{"compound": "La4PtSeTeS", "space_group": "Imma", "method": "r2SCAN meta-GGA", "density ρ [g/cm^3]": 6.971, "⟨dNN⟩ [Å]": 3.020, "a [Å]": 8.588, "lattice parameter b [Å]": 12.49, "unit-cell parameter c [Å]": 8.791, "average distance d_avg from S to the 6 nearest atoms [Å]": 3.121}
{"compound": "C15 LaCo2", "method": "r2SCAN meta-GGA", "density ρ [g/cm^3]": 8.650, "⟨dNN⟩ [Å]": 2.742, "a [Å]": 7.333, "average distance d_avg from Co to the 6 nearest atoms [Å]": 2.593, "experiment": "a = 7.449 Å"}
{"compound": "Mg2Pd5Ag2Au3", "space_group": "C2/m", "method": "r2SCAN meta-GGA", "density ρ [g/cm^3]": 11.91, "⟨dNN⟩ [Å]": 2.790, "a [Å]": 12.04, "lattice parameter b [Å]": 4.046, "unit-cell parameter c [Å]": 8.888, "lattice parameter β (conventional cell) [degrees]": 116.6}
{"compound": "ordered RbTl2Ta0.5Nb0.5Se4", "space_group": "P-42m", "method": "r2SCAN meta-GGA", "density ρ [g/cm^3]": 5.953, "⟨dNN⟩ [Å]": 2.743, "a [Å]": 7.945, "unit-cell parameter c [Å]": 8.369, "average distance d_avg from Nb to the 4 nearest atoms [Å]": 2.410, "average distance d_avg from Ta to the 4 nearest atoms [Å]": 2.405}
{"compound": "thortveitite-type cobalt pyrophosphate", "method": "r2SCAN meta-GGA", "density ρ [g/cm^3]": 4.137, "⟨dNN⟩ [Å]": 1.621, "lattice parameter β (conventional cell) [degrees]": 102.9}
{"compound": "orthorhombic zinc tin nitride", "space_group": "Pna2_1", "method": "r2SCAN meta-GGA", "density ρ [g/cm^3]": 6.515, "⟨dNN⟩ [Å]": 2.051, "a [Å]": 5.855, "lattice parameter b [Å]": 6.739, "unit-cell parameter c [Å]": 5.480, "average distance d_avg from Sn to the 4 nearest atoms [Å]": 2.070, "experiment": "ZnSnN2 (Pna21): a = 5.954 Å (film, synchrotron XRD, on the paper's own axes)"}
{"compound": "Ca3In2As4", "space_group": "C2/m", "method": "HSE06 hybrid DFT", "density ρ [g/cm^3]": 4.248, "⟨dNN⟩ [Å]": 2.724, "a [Å]": 14.23, "lattice parameter b [Å]": 4.226, "unit-cell parameter c [Å]": 10.83, "lattice parameter β (conventional cell) [degrees]": 128.8, "experiment": "Ca3In2As4 (orthorhombic): density 4.69 g/cm³ (calculated from X-ray cell)"}
{"compound": "Ba2Ti2PN3", "space_group": "Imma", "method": "r2SCAN meta-GGA", "density ρ [g/cm^3]": 5.050, "⟨dNN⟩ [Å]": 2.261, "a [Å]": 5.823, "lattice parameter b [Å]": 5.849, "unit-cell parameter c [Å]": 17.12, "average nearest-neighbor distance for nitrogen atoms [Å]": 1.996}